Task: estimate the PET-OMat-S (machine-learned potential) result for WTiO4 in P21/c (+2% uniaxial strain along [100]).
Answer: energy relative to the unstrained cell 2.102 meV/atom and uniaxial stress, positive in tension 3.173 GPa

Task: estimate the PBEsol result for a sheet of ZrSSe (+2% biaxial strain in its plane) (remark: without LO-TO splitting).
Answer: highest zone-center phonon frequency 306 cm⁻¹

Task: estimate the PBEsol result for Cu2CdSnTe4 in I-42m (+2.4% biaxial strain in the (001) plane).
Answer: strain normal to the (001) plane -3.114 %

Task: estimate the PBE result for trigonal ordered W₀.₂₅Mo₀.₇₅N in P3̄m1, #164.
Answer: lattice constant a 2.855 Å, lattice constant c 11.46 Å, density 10.83 g/cm³, mean distance to the nearest neighbour 2.167 Å, shortest distance from W to its first shell of neighbours 2.216 Å and longest distance from W to its first shell of neighbours 2.216 Å

Task: estimate the SevenNet-l3i5+D3(BJ) (machine-learned potential) result for trigonal Al₃P₂As in P3m1, #156 (uniaxial [0001] strain of +1%, laterally clamped).
Answer: energy relative to the unstrained cell 1.022 meV/atom and uniaxial stress, positive in tension 1.548 GPa

Task: estimate the r2SCAN result for rhombohedral YBiAl₂O₆ in R32, #155.
Answer: hole mass (harmonic mean over directions) 1.249 m_e

Task: estimate the PET-MAD-S 1.6 (machine-learned potential) result for orthorhombic Cu₂AuAg in Pmm2, #25 (-0.5% isotropic strain within the (001) plane).
Answer: volume 14.7 Å³ per atom

Q: What does PBE+rVV10L give for monoclinic ordered Al₀.₆₂₅In₀.₁₂₅Ga₀.₂₅Sb₀.₂₅As₀.₇₅ in Pm, #6?
A: The mean electron effective mass is 0.06 electron masses.

Task: estimate the LDA result for monoclinic NbMoTe₄ in Cm, #8.
Answer: density of states within about 0.2 eV of the Fermi level 0.595 states/eV per atom

Q: What does GW (G0W0@PBE) give for trigonal In₂AlAs₃ in P3m1, #156 (uniaxial [11̄00] strain of -1%)?
A: The theoretical band gap is 0.80 eV.

Task: estimate the PBE result for Fe6GeSi in P4/mmm.
Answer: volume 11.8 Å³ per atom

Q: What does PET-OMat-S (machine-learned potential) give for trigonal Al₅InSb₆ in P31m, #157 (+2% isotropic strain within the (0001) plane)?
A: The volume is 32.2 Å³ per atom.

Q: What does PBE give for orthorhombic TiCoCu₂ in Pmmm, #47 (uniaxial [100] strain of +1.5%, laterally clamped)?
A: The net magnetic moment is 0.09 μB per atom.

Q: What does r2SCAN give for tetragonal RuCuAl₄ in P4/nmm, #129 (+1% isotropic strain within the (001) plane)?
A: The density of states within about 0.4 eV of the Fermi level is 0.385 states/eV per atom, the energy relative to the unstrained cell is 1.750 meV/atom and the mean in-plane stress, positive in tension is 1.885 GPa.

Task: estimate the PBE result for monoclinic Ti₃WSi₄ in Pm, #6.
Answer: volume 14.6 Å³ per atom

Task: estimate the PBEsol result for Rh3Al in P-6m2.
Answer: resistivity times mean free path, ρλ (in the basal plane) 6.158 10⁻¹⁶ Ω m² and resistivity times mean free path, ρλ (along c) 12.62 10⁻¹⁶ Ω m²

Task: estimate the optB86b-vdW result for CoNbSi2 in Pmmm.
Answer: density of states within about 0.2 eV of the Fermi level 0.760 states/eV per atom and mean Fermi velocity 3.038 10⁵ m/s

Q: What does WC give for orthorhombic PtPb₄ in Ccce, #68?
A: The density of states within about 0.2 eV of the Fermi level is 0.404 states/eV per atom.

Q: What does PET-MAD-S 1.6 (machine-learned potential) give for trigonal KTlCl₂ in P3̄m1, #164 (in the unit cell of KTlBr₂) (remark: without LO-TO splitting)?
A: The highest zone-center phonon frequency is 128 cm⁻¹.

Q: What does PET-MAD-S 1.6 (machine-learned potential) give for rhombohedral ordered In₀.₇₅Al₀.₂₅P₀.₅As₀.₅ in R3m, #160?
A: The volume is 25.7 Å³ per atom.

Q: What does AM05 give for monoclinic SnWO₅ in Cc, #9?
A: The mean electronic relative permittivity is 5.737 and the long-wavelength refractive index (mean over directions) is 2.395.

Q: What does PET-OMat-S (machine-learned potential) give for trigonal Hg₃SSeTe in P3m1, #156?
A: The volume is 31.5 Å³ per atom.

Q: What does PBEsol give for orthorhombic HfMoSi in Ima2, #46?
A: The density of states within about 0.2 eV of the Fermi level is 0.559 states/eV per atom, the Drude plasma energy (mean over directions) is 2.278 eV and the resistivity times mean free path, ρλ (mean over directions) is 29.63 10⁻¹⁶ Ω m².

Q: What does PBE give for orthorhombic zirconium monosilicide in Cmmm, #65 (in the unit cell of TiSi)?
A: The density of states within about 0.2 eV of the Fermi level is 0.327 states/eV per atom and the mean Fermi velocity is 7.933 10⁵ m/s.

Task: estimate the MACE-MPA-0 (machine-learned potential) result for YB6 in Pm-3m.
Answer: bulk modulus 168 GPa
Experiment gives it a bulk modulus of 165.9 GPa (cubic CaB6-type, 300 K, synchrotron X-ray diffraction in diamond anvil cell).

Q: What does rev-vdW-DF2 give for 1T-hafnium(IV) selenide in P3̄m1, #164 (remark: without LO-TO splitting)?
A: The highest zone-center phonon frequency is 224 cm⁻¹.

Task: estimate the PBE result for orthorhombic TiPtSi₂ in Pmn2₁, #31 (+1.5% isotropic strain within the (001) plane).
Answer: volume 14.9 Å³ per atom

Q: What does r2SCAN give for orthorhombic Ir₂PtNi in Pmmm, #47?
A: The theoretical band gap is 0.00 eV.

Task: estimate the PBEsol result for trigonal SbGe₂BiSe₅ in P3m1, #156.
Answer: theoretical band gap 0.00 eV

Task: estimate the PBEsol result for monoclinic ordered CoPdGe₀.₅Si₁.₅ in Pm, #6.
Answer: volume 13.2 Å³ per atom

Q: What does MACE-MPA-0 (machine-learned potential) give for In2Si2O7 in C2/m?
A: The volume is 12.4 Å³ per atom.
As measured, it has a volume of 11.89 Å³/atom (300 K, diffraction).

Task: estimate the PBE result for NbW2Si6 in C222.
Answer: density of states within about 0.2 eV of the Fermi level 0.254 states/eV per atom